Computed values

| formula | space group | system | measured | method | remark | result |
|---|---|---|---|---|---|---|
| Zr2Ti3N5 | I4/mmm | -1.5% biaxial strain in the (001) plane | - | RPBE | - | density of states within about 0.2 eV of the Fermi level 0.422 states/eV per atom; energy relative to the unstrained cell 9.666 meV/atom; mean in-plane stress, positive in tension -9.530 GPa |
| Lu3GaO6 | R3 | in the In3GaO6 lattice | - | PBE | - | mean distance to the nearest neighbour 2.079 Å; mean distance from the Lu site to its 6 nearest neighbours 2.218 Å |
| HfWN | Cm | under +1.12% shear between [100] and [001] | - | r2SCAN+rVV10 | - | density of states within about 0.2 eV of the Fermi level 0.304 states/eV per atom |
| SnSi2O6 | C222 | +3% biaxial strain in (100), no Poisson relaxation | - | r2SCAN | - | electron effective mass 0.61 m_e |
| HgP2 | P21/c | - | - | HSE06 | - | calculated smallest direct gap 0.910 eV |
| In6PAs4Sb | Pm | (001)-plane biaxial strain: +2% | - | PBE | - | volume 31.0 Å³/atom |
| ZrTiPd2Sn2 | P-4m2 | external pressure of 2 GPa | - | PBEsol | - | calculated band gap 0.51 eV |
| B2 LiAg | - | - | - | r2SCAN+rVV10 | - | density of states within about 0.2 eV of the Fermi level 0.273 states/eV per atom |
| Fe3Ir6GeSi2 | P-3m1 | in the Fe3Co6GeSi2 lattice | - | PBE | - | magnetic moment 0.78 μB/atom |
| In2Ga3As5 | R3m | in the In2Ga3P5 lattice | - | PBEsol | - | hole mass (harmonic mean over directions) 0.101 m_e |
| HfCl4 | P2/c | - | volume = 27.35 Å³/atom (diffraction) | PBE+D3(BJ) | - | volume 27.3 Å³/atom |
| NaCl-type ScBi | - | - | - | PBEsol | - | density of states at the Fermi level 0.190 states/eV per atom; mean Fermi velocity 6.449 10⁵ m/s |
| Al4PAs3 | Amm2 | (001)-plane biaxial strain: -1.6% | - | PBEsol | - | volume 22.0 Å³/atom |
| B2 WMo | Pm-3m | started as CsCl type | - | AM05 | - | formation energy -0.01 eV/atom |
| KCuH2O2 | C2 | external pressure of 10 GPa | - | PBEsol | doubtful | shortest distance from H to its first shell of neighbours 1.007 Å; longest distance from H to its first shell of neighbours 1.007 Å |
| L12 Pt3Zn | - | - | - | PET-MAD-S 1.6 (machine-learned potential) | - | formation energy -0.38 eV/atom |
| rhombohedral AgBiSe2 | - | - | - | PBEsol | - | energy relative to the P4/mmm structure -97.74 meV/atom |
| w-InN | - | uniaxial [1-100] strain of -0.75% | - | LDA | - | energy relative to the unstrained cell 0.410 meV/atom; uniaxial stress, positive in tension -1.162 GPa |
| TlFeSi2O6 | C222 | - | - | PBE+U | - | magnetic moment 0.00 μB/atom |
| YSc2InN4 | I4/mmm | - | - | PET-OMAD-S (machine-learned potential) | - | shear modulus (Hill average) 116.7 GPa; Young's modulus (Hill average) 288.5 GPa; elastic constant C11 333.1 GPa; elastic constant C12 91.02 GPa; elastic constant C13 114.9 GPa; elastic constant C33 337.8 GPa |
| GaAlN2 | P3m1 | +2.25% biaxial strain in the (0001) plane, other dimensions held | - | PBE | - | energy relative to the unstrained cell 15.46 meV/atom; mean in-plane stress, positive in tension 9.513 GPa |
| Ge2STe | R-3m | - | - | LDA | - | elastic constant C44 71.70 GPa; Poisson's ratio (Hill average) 0.194; longitudinal speed of sound in a polycrystal 4.786 km/s; transverse speed of sound in a polycrystal 2.948 km/s; elastic Debye temperature 346.6 K |
| KCdSb | P4/nmm | - | - | r2SCAN | without LO-TO splitting | highest zone-center phonon 145 cm-1 |
| Ag2I3 | R-3c | external pressure of 1.5 GPa | - | r2SCAN | - | lattice constant a 7.302 Å; lattice constant c 20.12 Å; density 6.398 g/cm³; mean distance to the nearest neighbour 2.934 Å; shortest distance from Ag to its first shell of neighbours 2.934 Å; longest distance from Ag to its first shell of neighbours 2.963 Å |